| crystal | space group | system | functional | calculated band gap [eV] | measured |
|---|---|---|---|---|---|
| indium niobate | No. 216 | at the lattice parameters of YNbO4 | DD-RSH-CAM | 8.5 | - |
| Al4BSb5 | No. 160 | - | TASK | 0.0 | - |
| BaCa3Te4 | No. 123 | at p = 2 GPa | HSE06 | 2.1 | - |
| InGa2AlSb4 | No. 111 | - | mTASK | 0.9 | - |
| Fr2CuAgO4 | No. 38 | - | HSE06 | 2.9 | - |
| Bi2In2S5O | No. 1 | - | mTASK | 2.2 | - |
| LaSeO3H | No. 11 | at the lattice parameters of LaSeO3F | AM05 | 2.9 | - |
| CdSnF6 | No. 225 | at p = 16 GPa | rSCAN | 4.7 | - |
| Ti2PdN | No. 166 | - | HSE06 | 0.0 | - |
| MgCd2WO6 | No. 146 | at the lattice parameters of MgZn2WO6 | M06-SX | 4.7 | - |
| InAlSe2 | No. 9 | - | HSE06 | 1.8 | - |
| tin sesquisulfide | No. 12 | - | HSE06 | 0.0 | Sn2S3 (Pnma): band gap 1.14 eV (powder, optical measurement) |
| InAlSSe | No. 6 | - | r2SCANh | 2.2 | - |
| BaZrAsPO8 | No. 8 | (001) biaxial strain, ε = -2.4% | DSH | 8.3 | - |
| B11 TiCu | - | (100) biaxial strain, ε = +1.2% | optB88-vdW | 0.0 | - |
| Pb4ZnS3Se2 | I4mm | on the lattice of Pb4CdS3Se2 | HSE06 | 0.9 | - |
| NaTi2BiO6 | No. 146 | - | r2SCAN+D3(BJ)-ATM | 3.1 | Na0.5Bi0.5TiO3 (alloy, R3c): optical gap 3.03 eV (ceramic, direct-gap Tauc extrapolation, UV-visible Tauc plot) |
| IrCuAl2 | No. 186 | - | r2SCAN | 0.0 | - |
| Al5NAsP2Sb | No. 8 | - | HSE06 | 0.0 | - |
| Mg2TeO5 | No. 63 | - | r2SCAN+D3(BJ)-ATM | 3.1 | - |
| AuB4 | No. 166 | - | HSE06 | 0.0 | - |
| MgCd2HgS4 | P3m1 | - | HISS+SOC | 2.2 | - |
| ε-titanium monoxide | - | (10-10) in-plane biaxial strain of -2.4%, no out-of-plane cell relaxation | PBEsol | 0.0 | - |
| Zn2Si2PAs3 | No. 5 | (001) biaxial strain, ε = +3% | HSE06 | 1.6 | - |
| Ti2Cu3Ga | No. 166 | - | r2SCAN+D3(BJ)-ATM | 0.0 | - |
| Ga2Al2S2Te3Se | No. 1 | - | HSE06 | 2.8 | - |
| KTaO3 | Pm-3m | - | PBEsol | 2.1 | band gap 3.6 eV (powder, diffuse reflectance absorption spectroscopy) |
| HfSn2GeO8 | No. 12 | - | PBE0 | 4.5 | - |
| hexagonal lithium peroxide | No. 194 | (11-20) in-plane biaxial strain of +2%, no out-of-plane cell relaxation | HISS | 5.5 | unstrained LiO (P63/mmc): optical gap 3.0 eV (powder, 295 K, UV/Vis diffuse reflectance) |
| PbS2 | Pnnm | - | r2SCAN50 | 3.3 | - |
| ScZnAsO | No. 166 | - | HISS | 1.3 | - |
| Ti2WPd3Ge3 | Amm2 | - | HSE06 | 0.0 | - |